DFT results

compound  symmetry  case  experiment  method  remark  result
Rb2KNbO4  I-42m  neutral H interstitial, 32-atom cell  -  r²SCAN  doubtful  net magnetic moment of the simulation cell (spin only) 0.185 Bohr magnetons; largest on-site spin moment 0.007 Bohr magnetons
VRh5  -  (010) film, about 11 Å thick  -  GGA-PBEsol  -  DOS within ~0.2 eV of E<sub>F</sub> 1.029 states/eV per atom
tetragonal MgC<sub>2</sub>  P4<sub>2</sub>/mnm  Au-for-Mg substitution (Au<sub>Mg</sub>), doped with 25% gold  -  HSE06  -  calculated largest E<sub>g</sub> near the Fermi energy 1.734 eV; calculated gap between the highest occupied and lowest unoccupied levels 0.000 eV
YCuAl  P31m  In substituting for Al, 1 in 9  -  r²SCAN  -  substitutional energy 0.05 eV
linzhiite (FeSi<sub>2</sub>)  -  (110) surface plane, thickness t = 9.5 Å  FeSi2 (Cmce): work function 4.7 eV (film, ultraviolet photoelectron spectroscopy)  LDA  -  work function Φ 5.11 eV
monoclinic Sn<sub>2</sub>ZnSr (010)  P2<sub>1</sub>/m  thickness t = 9.0 Å  -  BEEF-vdW  doubtful  DOS within ~0.2 eV of E<sub>F</sub> 0.343 states/eV per atom
monoclinic ordered Hg<sub>0.6</sub>Zn<sub>0.4</sub>Te  Cm  -  -  r²SCAN  -  unit-cell edge length a 7.817 Å; lattice parameter b 4.513 Å; unit cell dimension c 18.68 Å
Cd2Hg3Zn2Te7  P1  Li substituting for Hg (site 3 of 3), 1 in 6  -  GGA-PBEsol  -  substitutional energy -0.78 eV